Calculated properties

Compound	Space group	System	observed	Method	Remark	Result
RbKSn2O3	R-3m	(0001) surface	-	r2SCAN+rVV10	may be polar	surface energy per unit area 0.60 J m⁻²
yttrium gallium oxide (Y3GaO6)	Cmc21	-	-	AMSET without the carriers' screening of phonons (r2SCAN's bands fitted to HSE06's, with spin-orbit coupling)	-	fraction of electron scattering due to polar phonons in the pure crystal at 900 K 99 %; AMSET n-type PF_best/PF_worst at 900 K and the optimal doping for the best axis 1.3; AMSET power factor at 900 K and optimal electron doping along the most favourable axis 2.1 μW/(cm K²); electron conductivity σn at 900 K (10¹⁹ electrons/cm³, AMSET) 10 S/cm; electron drift mobility μ computed using AMSET at a carrier density of 10¹⁹ cm⁻³ and 900 K 6 cm² V⁻¹ s⁻¹
1T-ZrS2	-	-	bulk modulus = 32.7 GPa (powder, synchrotron XRD without pressure medium)	r2SCAN+rVV10	-	compression modulus 38 GPa
Zr5Te6	P-3m1	(11-21) surface	-	r2SCAN	-	workfunction 4.03 eV
(201)-oriented P2S3 surface	Pnma	-	-	r2SCAN+rVV10	perhaps lowered by a distortion	surface energy per unit area 0.18 J m⁻²
Sc5Se6	C2/m	-	-	linear response in r2SCAN	-	electron-phonon coupling strength 0.38
barium yttrium indium telluride (Ba2YInTe5)	Cmc21	(021)-oriented surface	-	r2SCAN	perhaps lowered by a distortion	surface energy per unit area 0.41 J m⁻²
β-NaFeO2-type ZnGeN2	-	-	volume = 11.40 Å³/atom (diffraction)	r2SCAN+D4	-	mean atomic volume 11.3 Å^3/atom